TiZrSi3 [Cmmm, orthorhombic] | PBEsol | lowest optical-branch frequency at the BZ center (negative for an imaginary mode) 81.70 cm^-1
Al3CoHf2 [P63/mmc, hexagonal] | PBEsol+DMFT | largest lasting magnetic moment of any d shell in the paramagnetic regime 0.450 μ_B | largest instantaneous d-shell magnetic moment 1.474 μ_B | m*/m_band 1.245
AlNiPd6 [P4/mmm, tetragonal] | r2SCAN | DOS within ~0.2 eV of EF 1.375 states/eV per atom
TiO [P-62m], +1.5% biaxial strain in the (0001) plane | r2SCAN | unit cell dimension a 5.052 Å | lattice constant c 2.841 Å | density 5.066 g/cc | average distance from each atom to its closest neighbor 2.024 Å | minimum distance from Ti to its nearest neighbors 1.982 Å | longest Ti–X distance (X = first-shell neighbor) 2.107 Å [measured: unstrained TiO (P-62m): a = 4.994, c = 2.877 Å (single crystal, X-ray diffraction); unstrained TiO (phase not stated): density = 4.9 g/cm³]
NiNbGe [P4/nmm, tetragonal] | MACE-MPA-0 (machine-learned potential) | volume 14.6 Å³/atom
Ni3Co2 [C2/c] | r2SCAN | DOS within ~0.2 eV of EF 0.898 states/eV per atom | spin polarisation near the Fermi level -71.23 % | highest spin moment of any atom 1.990 μ_B
Sn2LaKO6 [I-42m, tetragonal], under biaxial strain of +2% in the (001) plane, other dimensions fixed | HSE06@PBE | calculated minimum vertical band gap 2.851 eV
HfRhCoGa [F-43m], +1.2% shear strain between [110] and [001] | PBEsol | average distance from each atom to its closest neighbor 2.634 Å | minimum distance from Hf to its nearest neighbors 2.641 Å | longest Hf–X distance (X = first-shell neighbor) 2.664 Å